First-principles data

MoP₂Zr in Imm2, #44, uniaxially strained by +0.5% along [001]
functional: r2SCAN
average DOS within approximately ±0.2 eV of the Fermi level: 0.237 states/eV per atom

hcp Co in P6₃/mmc, #194, uniaxially strained by -1% along [0001]
functional: PBEsol
average lateral strain: 0.225 %

MnS₂Zn in Cm, #8
functional: LDA
volume per atom: 18.9 Å^3/atom

monoclinic InSe, ε = +2.25% along [010], all other strain components zero
functional: r2SCAN
calculated lowest direct band-gap energy E_dir: 1.276 eV
measured: unstrained InSe (rhombohedral, R3m): smallest direct gap = 1.35 eV

Pb2SnTiO6 in P4/mmm
functional: HSE06
calculated band gap E_g: 3.03 eV

ordered ZnS₀.₅Se₀.₅ in P4̄m2, #115
functional: LDA
remark: without LO-TO splitting
ω_max(Γ): 298 cm⁻¹

MoReS₃Se in Pmm2, #25, uniaxially strained by +1.6% along [010]
functional: rev-vdW-DF2
a: 3.154 angstrom
b-axis length: 12.70 angstrom
unit-cell parameter c: 5.526 angstrom
volumetric mass density: 6.861 g/cm3
nearest-neighbor distance averaged over all atoms: 2.424 angstrom
shortest Mo–X distance (X in the first shell): 2.397 angstrom

Al₄Cu in Ccce, #68, under an applied pressure of 5 GPa
functional: PBE
average DOS within approximately ±0.2 eV of the Fermi level: 0.314 states/eV per atom

Cs₂F₂H₂Mg in I4/mmm, #139, uniaxially strained by -3% along [001]
functional: PBE
calculated band gap E_g: 3.94 eV

TiWO5 in Pmn21, +1.5% biaxial strain in the (100) plane
functional: PET-OMat-S (machine-learned potential)
strain energy: 5.067 meV/atom
average of the two in-plane principal stresses (tension taken as positive): 3.695 GPa

beta-Mo₂N, (001) in-plane biaxial strain of +2.4%
functional: PBE
average DOS within approximately ±0.2 eV of the Fermi level: 0.675 states/eV per atom

HfNbO₄ in P4̄m2, #115, uniaxially strained by -1.2% along [110]
functional: SevenNet-l3i5 (machine-learned potential)
volume per atom: 11.2 Å^3/atom

hexagonal close-packed Ge
functional: r2SCAN
volume per atom: 18.7 Å^3/atom
measured: Ge (Fd-3m): volume = 22.64 Å³/atom (298 K, diffraction)

Ba2SeI2 in Ibam
functional: MACE-MPA-0+D3(BJ) (machine-learned potential)
lowest optical-branch frequency at the BZ center (negative for an imaginary mode): -26.89 cm⁻¹

Mo2BC in I-4m2
functional: PBEsol
E_f: 0.02 eV atom⁻¹

ordered Hf₀.₅Ti₀.₅Se₂ in P3̄m1, #164, ε = +3% along [112̄0], all other strain components zero
functional: r²SCAN+D3(BJ)
nearest-neighbor distance averaged over all atoms: 2.605 angstrom
shortest Se–X distance (X in the first shell): 2.568 angstrom
maximum first-shell Se–neighbour separation r_max: 2.662 angstrom

Cu₂S in P4₃2₁2, #96
functional: PBEsol
average electron effective mass: 0.29 m_0

ordered Hf₂ZrSi₀.₅Ge₀.₅O₈ in P4̄m2, #115
functional: PBEsol
harmonic average of the effective mass of holes over crystal directions: 2.909 m_0

HfNbS₄ in P4̄m2, #115
functional: MACE-MPA-0 (machine-learned potential)
elastic stiffness constant C11: 121.2 GPa
elastic stiffness constant C12: 119.3 GPa
elastic stiffness constant C13: 64.05 GPa
elastic stiffness constant C33: 121.0 GPa
elastic stiffness constant C44: -6.32 GPa

CoGeMn in P6₃/mmc, #194, (0001) in-plane biaxial strain of +2%
functional: r2SCAN
average DOS within approximately ±0.2 eV of the Fermi level: 0.383 states/eV per atom
spin polarisation in the vicinity of the Fermi level: 1.51 %
largest atomic spin magnetic moment: 3.649 μB
measured: CoGeMn (hexagonal Ni2In-type, P63/mmc): ordered moment = 2.4 μB (for Mn, NMR)

Be12Ni in I4/mmm
functional: r2SCAN
lowest optical-branch frequency at the BZ center (negative for an imaginary mode): 116.6 cm⁻¹

W3O8 in Cmmm, +0.75% biaxial strain in the (001) plane
functional: AM05
calculated band gap E_g: 0.00 eV

ordered Sn₀.₅Ge₀.₂₅Si₀.₂₅ in P3m1, #156
functional: PBE
lowest optical-branch frequency at the BZ center (negative for an imaginary mode): 43.20 cm⁻¹

Se₂Ti, atomically thin sheet
functional: PBEsol
a: 3.461 angstrom
nearest-neighbor distance averaged over all atoms: 2.534 angstrom
vertical distance between the top and bottom atoms: 3.116 angstrom
shortest Ti–X distance (X in the first shell): 2.534 angstrom
maximum first-shell Ti–neighbour separation r_max: 2.534 angstrom